DFT results

triclinic Ta3VAu2 (No. 1); PET-MAD-S 1.6 (machine-learned potential); volume per atom 16.9 A^3/atom
rhombohedral Ag3NbS3Te (No. 160); HSE06; mass per unit volume 4.492 g/cm^3; nearest-neighbor distance averaged over all atoms 2.441 Å; lattice constant a 8.983 Å; c lattice constant 10.16 Å; avg. NN distance at the Nb site (3 neighbors) 2.303 Å
orthorhombic Zr2CoNi (No. 38); GAM; density of states N(E) averaged over approximately EF ± 0.2 eV 0.920 states/eV per atom; average Fermi velocity 2.546 10⁵ m/s
LaNiCoSn2 (P4/nmm); PBEsol; volume per atom 19.7 A^3/atom
C16H2Br2F10N4 (P-1), at 2 GPa; evGW0@r²SCAN; calculated smallest valence-to-conduction band gap at the same k-point 4.465 eV
Pt5Ag (P4/mmm); PET-OMAD-S (machine-learned potential); formation enthalpy 0.02 eV atom⁻¹
hexagonal cesium manganese bromide (CsMnBr3) (No. 194), +2% biaxial strain in the (0001) plane; HISS (remark: not the ground state); conduction-band effective mass 1.01 m_e
orthorhombic Sc2GeSe (No. 59); PBEsol; density of states N(E) averaged over approximately EF ± 0.4 eV 0.271 states/eV per atom
K5CuSb2 (R-3m); sX-LDA; calculated smallest valence-to-conduction band gap at the same k-point 1.008 eV
tetragonal RuPt6Ni (No. 123); r²SCAN; density of states N(E) averaged over approximately EF ± 0.2 eV 1.041 states/eV per atom; spin polarisation near the Fermi level -7.54 %; Voigt–Reuss–Hill shear modulus 89.25 GPa; aggregate Young's modulus Y (VRH) 238.2 GPa; c11 322.4 GPa; c12 198.8 GPa
orthorhombic Ag3SCl2 (No. 71); r²SCAN+rVV10; calculated band gap 0.00 eV
monoclinic Lu2Bi4O9 (No. 12); PBEsol (remark: doubtful); directionally averaged hole effective mass (harmonic mean) 2.895 m_e
rhombohedral Al2Ga2BP5 (No. 160), R3m order with 0% unlike pairs; PET-OMAD-S (machine-learned potential); formation enthalpy -0.32 eV atom⁻¹
C7H6FN3O4S2 (P1); SevenNet-l3i5+D3(BJ) (machine-learned potential); formation enthalpy -0.43 eV atom⁻¹
Sr2SiS4 (Ama2); LDA (remark: doubtful); conduction-band effective mass 0.45 m_e
monoclinic Cu8AgAu (No. 10); r²SCAN; density of states N(E) averaged over approximately EF ± 0.2 eV 0.273 states/eV per atom
cubic Ba2RuBiO6 (No. 225); MACE-MPA-0 (machine-learned potential) (remark: not the ground state); lowest ω_opt(Γ) (< 0 if imaginary) -107.3 cm⁻¹
monoclinic Sn4Ge2Se3Te3 (No. 10), -0.5% biaxial strain in the (001) plane; LDA; strain energy per atom 0.354 meV per atom; average in-plane stress (tensile positive) -0.437 GPa
cubic krypton (Kr) (No. 225); PBEsol+D3(BJ)-ATM+SOC; volume per atom 46.1 A^3/atom
triclinic C20H14F4O4 (No. 2), at 0.5 GPa; DD-r²SCANH; calculated smallest valence-to-conduction band gap at the same k-point 4.926 eV
triclinic Cr3Se4 (No. 2), +1.5% biaxial strain in the (001) plane; PET-OMat-S (machine-learned potential) (remark: doubtful); volume per atom 20.4 A^3/atom
hexagonal Ag2PbSnO4 (No. 187); r²SCAN; conduction-band effective mass 0.45 m_e
Mn2IrCo2CuAl2 (P-4m2), P-4m2 order with 100% unlike pairs; PBEsol; density of states N(E) averaged over approximately EF ± 0.4 eV 0.576 states/eV per atom; spin polarisation near the Fermi level 22.64 %; max. atomic spin moment ms 3.019 μB
tetragonal iron trigallide (FeGa3) (No. 136); r²SCAN; conduction-band effective mass 0.95 m_e
hexagonal Hf3Zr3CoBi2 (No. 189); PBEsol+DMFT; maximum dynamically screened moment of a d shell in the paramagnetic state 0.115 μB; largest equal-time local magnetic moment of any d shell 1.450 μB; quasi-particle mass in units of the bare band mass 1.053
tetragonal GeCO4 (No. 82); optB86b-vdW (remark: without LO-TO splitting); maximum zone-center phonon frequency (no LO-TO splitting) 968 cm⁻¹
trigonal BeZn5Se2Te4 (No. 156); r²SCAN; formation enthalpy -0.61 eV atom⁻¹
hexagonal Zr6RuGa2 (No. 189); r²SCAN; formation enthalpy -0.48 eV atom⁻¹
monoclinic MgZn3Se4 (No. 8), Cm order with 46% unlike pairs; HSE06; mass per unit volume 4.644 g/cm^3; nearest-neighbor distance averaged over all atoms 2.481 Å; lattice constant a 13.34 Å; cell parameter along the b axis 8.149 Å; c lattice constant 9.706 Å; ∠(a, c) of the conventional cell 133.3 degrees
Sr2Cu2ZnO2Se2 (I4/mmm); N12-SX; calculated smallest valence-to-conduction band gap at the same k-point 2.047 eV [experiment: band gap 2.16 eV (powder, diffuse reflectance)]
rhombohedral TiReS3Se (No. 160); rVV10 (remark: without LO-TO splitting); maximum zone-center phonon frequency (no LO-TO splitting) 383 cm⁻¹
NaCl-type indium phosphide; r²SCAN+rVV10; density of states N(E) averaged over approximately EF ± 0.2 eV 0.497 states/eV per atom; average Fermi velocity 7.162 10⁵ m/s